orthorhombic HfNb₃Si₄ [Pmmm], pressurized to 16 GPa by PBEsol → electronic density of states near the Fermi level (within about 0.2 eV) 0.467 states/eV per atom
cubic MoTi₂Al [Fm3̄m] by LDA → electronic density of states near the Fermi level (within about 0.2 eV) 0.718 states/eV per atom, mean carrier speed at the Fermi energy 3.153 10⁵ m/s, Voigt–Reuss–Hill shear modulus 45.81 GPa, E_Hill 126.0 GPa, C11 225.3 GPa, C12 140.9 GPa
orthorhombic CuCrF₅ [Pnma] by r2SCAN → largest atomic spin magnetic moment 2.910 μ_B
cubic SnTiO3 [Pm-3m] by HSE06 → theoretical energy gap 1.99 eV; vs experimental value: SnTiO3 (R-3): band gap 1.82 eV (powder, diffuse reflectance)
tetragonal BaMnAu₂ [P4/mmm], +0.5% (110) biaxial strain by PBEsol → magnetic moment per atom 1.05 Bohr magnetons per atom
orthorhombic ordered In₀.₅Ga₀.₅N [Pmn2₁], +1% (001) biaxial strain by PET-OMat-S (machine-learned potential) → average volume per atom 14.0 Å³ per atom
fluorite-type lutetium dihydride, +0.5% (111) biaxial strain by PBE → wavenumber of the lowest-lying optical phonon at the Brillouin zone centre (negative if imaginary) 941.9 cm⁻¹
trigonal Ag₂CuAl [P3m1], in the Ag₂CuSn lattice by SCAN → electronic density of states near the Fermi level (within about 0.2 eV) 0.321 states/eV per atom, mean carrier speed at the Fermi energy 7.837 10⁵ m/s
monoclinic silver chromite [C2/m], in the NaCrO₂ lattice by rSCAN → directionally averaged hole effective mass (harmonic mean) 2.277 m₀, largest atomic spin magnetic moment 2.808 μ_B
Pt2SSe2Te [Pm], -2.4% biaxial strain in the (100) plane by PBE+D3(BJ) → electronic density of states near the Fermi level (within about 0.2 eV) 0.255 states/eV per atom, strain energy per atom 13.78 meV per atom, average of the two in-plane principal stresses (tension taken as positive) -4.419 GPa
B2 zirconium cobalt [Pm3̄m] by PBE → mass per unit volume 7.651 g/cm3, average nearest-neighbor distance 2.766 angstrom, cell length a 3.194 angstrom, mean bond length between the Co site and its 8 nearest neighbours 2.766 angstrom; vs experimental value: density 7.7 g/cm³, a = 3.181 Å (diffraction)
L12 Pt₃Ga by LDA (remark: without LO-TO splitting) → top zone-centre optical mode 203 cm⁻¹